Compound, Space group, System, Functional, Remark, Result, experiment
cubic LaAlO3, Pm-3m, -, r2SCAN+D3(BJ), -, volume 10.8 Å³/atom, volume = 11.11 Å³/atom (diffraction)
wurtzite HgS, -, -, PBEsol, without LO-TO splitting, highest phonon wavenumber at q = 0 (without LO–TO splitting) 284 cm⁻¹, HgS (P3121): highest zone-centre phonon = 342 cm⁻¹ (Raman and infrared spectroscopy)
nitratine (NaNO3), R-3c, +0.75% biaxial strain in the (0001) plane, PBEsol, -, strain perpendicular to the (0001) plane -0.816 %, -
Zn2SSe, Pmn21, -0.8% biaxial strain in the (010) plane, HSE06@PBE, -, theoretical min. direct gap 2.652 eV, -
zinc-blende CdS, F-43m, +3% uniaxial strain along [001], PW91, -, theoretical min. direct gap 0.913 eV, "unstrained CdS (zincblende, F-43m): band gap = 2.31 eV (direct)"
YAl3N4 (yttrium aluminum nitride), Pmmm, -, PBEsol, -, crystallographic density Dx 4.677 g/cm3; average nearest-neighbour interatomic distance 2.074 Å; length of lattice vector a 2.996 Å; b 4.427 Å; c 6.047 Å; avg. NN distance at the Al site (6 neighbors) 2.128 Å, -
Cd4Zn2Se3Te3, Cm, -3.6% uniaxial strain along [010], HSE06@PBE, -, theoretical Eg 1.00 eV, -
SnAl2HfO6 (tin aluminum hafnium oxide), P4/mmm, at 6 GPa, PBE, -, theoretical Eg 1.69 eV, -
InGaAlP3, Cm, -4.5% uniaxial strain along [010], GW (G0W0@PBE), -, theoretical min. direct gap 1.909 eV, -
spinel CdAl2Se4, -, -, PBE, -, theoretical min. direct gap 1.280 eV, "CdAl2Se4 (I-4): optical gap = 2.95 eV (assuming a direct transition, at room temperature, by optical transmittance and reflectance, on a single crystal)"
ScNbC2 (scandium niobium carbide), P4/mmm, -, PBE, -, density of states within about 0.2 eV of the Fermi energy 0.176 states/eV per atom; average electron speed at the Fermi level 4.637 10⁵ m/s, -
Zn2NBr, -, ultrathin sheet, HSE06@PBE, -, theoretical Eg 1.79 eV, -
Br2Cl3F3, Cm, -, LDA, doubtful: it relaxed to a cell whose proportions differ from the given one's by over 8%, volume 19.6 Å³/atom, -
Ru-Ni-Al compound RuNiAl2, P4/mmm, -0.8% biaxial strain in the (001) plane, PBEsol, -, volume 12.5 Å³/atom, -
YScInN3, P3m1, -, PBEsol, -, volume 12.7 Å³/atom, -
CoCu3Al8, C2, -, SevenNet-0 (machine-learned potential), -, lowest ω_opt(Γ) (< 0 if imaginary) 44.43 cm⁻¹, -
HgZn4S3Se2, Cm, -2% biaxial strain in the (0001) plane, PBEsol, -, energy difference ΔE with respect to the unstrained lattice 7.235 meV/atom; mean in-plane stress (negative in compression) -2.601 GPa, -
cubic perovskite PbSnO3, -, -, HSE06@PBE, -, theoretical Eg 2.67 eV, "PbSnO3 (Fd-3m): band gap = 2.8 eV (powder, UV-vis diffuse reflectance)"
TaWMo2Se8, P3m1, -, rev-vdW-DF2, -, formation enthalpy -0.67 eV per atom, -
SnGeO4, Cmmm, -, PBEsol, -, volume 10.8 Å³/atom, -
Y-Mn-Ir-Pb compound Y2MnIrPb2, P-4m2, -, PBEsol, -, formation enthalpy -0.31 eV per atom, -
TlSrLaWO6, F-43m, on the lattice of KSrLaWO6, revPBE, -, effective mass of electrons 0.66 m₀, -
RbSnBr2I, P4/mmm, -, PBE+SOC, -, lowest ω_opt(Γ) (< 0 if imaginary) -33.23 cm⁻¹, -
Pb2TiO4, I4/mmm, -, PBEsol, -, crystallographic density Dx 9.031 g/cm3; average nearest-neighbour interatomic distance 2.117 Å; length of lattice vector a 3.887 Å; c 12.81 Å; avg. NN distance at the Pb site (9 neighbors) 2.711 Å, -